tetragonal Li3NbO4 in #121 | r2SCAN+rVV10 | mean atomic volume 11.2 A^3/atom [measured: Li3NbO4 (C2/m): volume = 9.48 Å³/atom (300 K, diffraction)]
tetragonal Tl4SrSe3 in #140 | r2SCAN+rVV10 | mean atomic volume 28.7 A^3/atom
Tl2CdO2 in P-3m1 | hybrid DFT (HSE06) | mean atomic volume 19.4 A^3/atom
tetragonal Sc2Ru in #139 | DFT (PBEsol) | mean atomic volume 19.2 A^3/atom
tetragonal CaMg2Pt2 in #139 | DFT (r2SCAN) | mean atomic volume 20.4 A^3/atom
orthorhombic K3TaSe4 in #62 | r2SCAN+rVV10 | mean atomic volume 31.9 A^3/atom
tetragonal Hf2Nb3 in #139 | DFT (r2SCAN) | mean atomic volume 19.6 A^3/atom
ScTiNCl2 in P3m1 | r2SCAN+rVV10 | mean atomic volume 16.0 A^3/atom
tetragonal Li2Sr2Hg in #139 | DFT (r2SCAN) | mean atomic volume 31.9 A^3/atom
tetragonal CaCd2In in #123 | DFT (PBEsol) | mean atomic volume 23.9 A^3/atom
orthorhombic RaSrNb2O7 in #36 | DFT (r2SCAN) | mean atomic volume 15.0 A^3/atom
KTlTe2 in P63/mmc | r2SCAN+rVV10 | mean atomic volume 38.9 A^3/atom
tetragonal CsAuF2 in #123 | DFT (r2SCAN) | mean atomic volume 24.9 A^3/atom
hexagonal BaPdAs in #187 | r2SCAN+rVV10 | mean atomic volume 25.8 A^3/atom
La3Ir2C2Sb in Pmmm | r2SCAN+rVV10 | mean atomic volume 21.9 A^3/atom
SrCuH in Cmcm | DFT (r2SCAN) | mean atomic volume 19.8 A^3/atom